Calculated properties

SOGGA predicts that Ti3Cu4 in I4/mmm (+0.75% uniaxial strain along [110]) has a N(E) within ~0.2 eV of EF of 0.545 states/eV per atom, a spin polarization ratio near the Fermi energy of 3.75 % and a largest atomic spin magnetic moment of 0.239 μ_B. As measured, unstrained Ti3Cu4 (I4/mmm) has an ordered moment of 0.17 μB (single crystal, for Ti, 5 K, single-crystal neutron diffraction).
rev-vdW-DF2 gives InPt3 in I4/mmm a N(E) within ~0.2 eV of EF of 0.939 states/eV per atom, a mean Fermi velocity ⟨vF⟩ of 3.222 10⁵ m/s, a GH of 51.55 GPa, a Young's modulus (Voigt–Reuss–Hill average) of 142.6 GPa, an elastic stiffness constant C11 of 253.0 GPa and an elastic stiffness constant C12 of 166.2 GPa.